Task: estimate the LDA (VWN) result for PbAs2Te4 (R-3m).
Answer: computed direct band gap 0.481 eV

Q: What does HSE06 give for Rb<sub>2</sub>ZrBr<sub>6</sub> (Fm-3m)?
A: The mass density is 3.784 g/cm3, the average nearest-neighbor distance is 2.900 angstrom, the a-axis length is 10.92 angstrom and the d<sub>avg</sub> (Br site to first-shell neighbours) is 2.626 angstrom.

Q: What does r2SCAN give for BaInGa<sub>3</sub> (I-4m2) ((001)-plane biaxial strain: +1%) (remark: without LO-TO splitting)?
A: The top zone-centre optical mode is 198 1/cm.

Q: What does PBEsol give for Ca<sub>3</sub>GeN<sub>3</sub> (R-3)?
A: The ΔH<sub>f</sub> is -0.9 eV/atom.

Q: What does MACE-MPA-0 (machine-learned potential) give for ZrHfNiSi₃ (Amm2, no. 38) (remark: without LO-TO splitting)?
A: The top zone-centre optical mode is 326 1/cm.

Q: What does PET-OMAD-S+D3(BJ) (machine-learned potential) give for Cd3Hg3S4Se2 (P3m1)?
A: The wavenumber of the lowest-lying optical phonon at the Brillouin zone centre (negative if imaginary) is 15.93 1/cm.

Task: estimate the HSE06+D3 result for AuNCO (Cmcm).
Answer: computed direct band gap 2.434 eV

Task: estimate the rVV10 result for TlSrFCl<sub>2</sub> (P2<sub>1</sub>/m).
Answer: wavenumber of the lowest-lying optical phonon at the Brillouin zone centre (negative if imaginary) 30.00 1/cm

Task: estimate the r2SCANh+SOC result for AgZnAsO<sub>4</sub> (I-4).
Answer: computed direct band gap 2.912 eV

Task: estimate the PBEsol result for Ba<sub>2</sub>CdSbO<sub>6</sub> (Fm-3m).
Answer: ΔH<sub>f</sub> -1.9 eV/atom

Q: What does PBEsol give for RbSbTe<sub>2</sub> (R-3m)?
A: The ΔH<sub>f</sub> is -0.5 eV/atom.

Q: What does PBEsol give for PbO (lead(II) oxide) (Fm-3m)?
A: The mass density is 10.68 g/cm3, the average nearest-neighbor distance is 2.589 angstrom, the a-axis length is 5.178 angstrom and the mean distance d<sub>avg</sub> of the 6 nearest atoms from the Pb site is 2.589 angstrom.
As measured, PbO (red, P4/nmm) has a density of 9350 kg/m³ (298 K).

Q: What does SevenNet-l3i5 (machine-learned potential) give for Mg3HgO4 (P4/mmm)?
A: The bulk modulus B<sub>0</sub> is 139 GPa.

Task: estimate the PBEsol result for SrSnSe2 (R-3m).
Answer: VRH shear modulus G 27.50 GPa, polycrystalline Young's modulus (Hill) 69.71 GPa, elastic stiffness coefficient c<sub>11</sub> 82.49 GPa, elastic stiffness coefficient c<sub>12</sub> 25.31 GPa and elastic stiffness coefficient c<sub>13</sub> 39.45 GPa

Task: estimate the PET-MAD-S 1.6 (machine-learned potential) result for YScCuAg (P4mm).
Answer: VRH shear modulus G 32.14 GPa, polycrystalline Young's modulus (Hill) 83.99 GPa, elastic stiffness coefficient c<sub>11</sub> 107.0 GPa, elastic stiffness coefficient c<sub>12</sub> 53.23 GPa, elastic stiffness coefficient c<sub>13</sub> 54.69 GPa and elastic stiffness coefficient c<sub>33</sub> 113.0 GPa

Q: What does optPBE-vdW give for Sr<sub>2</sub>RhGaN (P4/mmm)?
A: The ΔH<sub>f</sub> is -0.6 eV/atom.

Q: What does r2SCAN give for TiMoWAl (P4mm)?
A: The resistivity ρ at 300 K is 26 μΩ·cm.

Task: estimate the HSE06 result for Zn2ScPd2 (C2/m) (on the lattice of Mg2ScPd2).
Answer: wavenumber of the lowest-lying optical phonon at the Brillouin zone centre (negative if imaginary) 41.43 1/cm

Q: What does r2SCAN give for SrAg2PbCl6 (R-3) (remark: without LO-TO splitting)?
A: The top zone-centre optical mode is 228 1/cm.

Task: estimate the r2SCAN result for Ag2CuAl (P4mm).
Answer: bulk resistivity × MFP, basal plane 9.657 10⁻¹⁶ Ω m² and out-of-plane (c-axis) ρλ product 11.63 10⁻¹⁶ Ω m²

Task: estimate the LDA result for CaScCu<sub>2</sub>Pb<sub>2</sub> (P-3m1) ((0001)-plane biaxial strain: +1%).
Answer: N(E) within ~0.2 eV of E<sub>F</sub> 0.460 states/eV per atom and avg. in-plane stress (+ = tension) 1.496 GPa

Task: estimate the PBEsol result for AgCaCoH<sub>6</sub> (F-43m).
Answer: direction-averaged hole mass m<sub>h</sub> (harmonic mean) 1.351 m₀, VRH shear modulus G 38.23 GPa, polycrystalline Young's modulus (Hill) 96.92 GPa, elastic stiffness coefficient c<sub>11</sub> 117.6 GPa and elastic stiffness coefficient c<sub>12</sub> 45.50 GPa

Task: estimate the r2SCAN result for CaAg<sub>2</sub>Te<sub>2</sub> (P-3m1).
Answer: direction-averaged hole mass m<sub>h</sub> (harmonic mean) 0.286 m₀, VRH shear modulus G 15.94 GPa, polycrystalline Young's modulus (Hill) 42.91 GPa, elastic stiffness coefficient c<sub>11</sub> 72.14 GPa and elastic stiffness coefficient c<sub>12</sub> 35.41 GPa

Task: estimate the HSE06+D3(BJ) result for SeOF<sub>2</sub> (seleninyl fluoride) (Pca2<sub>1</sub>).
Answer: mean atomic volume 16 Å^3/atom
As measured, it has a volume of 16.44 Å³/atom (diffraction).